Computed values

* rock-salt MnO: PBEsol+DMFT at 600 K with no U on the anions photon energy at which an insulator's absorption reaches 5 per μm by DMFT 3.3 eV, absorption coefficient at 633 nm by DMFT 0.1 per μm, reflectance at 633 nm by DMFT 13 %, gap of the paramagnet in DMFT's optics 1.3 eV, solar absorptance of a 200 nm film by DMFT 7 % [observed: band gap 4.13 eV (powder, UV-vis spectroscopy)]
* MgPo in P63mc: Boltzmann equation in r²SCAN+rVV10 share of the lattice thermal conductivity that is tunnelling between modes at 300 K by the Boltzmann equation in r2SCAN 0.82 %, ratio of the best direction's lattice thermal conductivity to the worst's at 300 K by the Boltzmann equation in r2SCAN 1.19, lattice thermal conductivity in its worst direction at 300 K by the Boltzmann equation in r2SCAN 5.32 W/(m K), mean width of the phonons, as a share of their frequency, at 300 K by the Boltzmann equation in r2SCAN 2.33 %, mean lattice thermal conductivity at 300 K by the Boltzmann equation in r2SCAN 5.65 W/(m K)
* Mg₈Ag₃In₃ in #123: PBEsol density 4.97 g/cm³, energy above competing phases 22 meV/atom, states at Fermi level 0.38 per eV per atom
* Ac₂Ti₂O₇ in #62: HSE06 calculated least direct gap 4.33 eV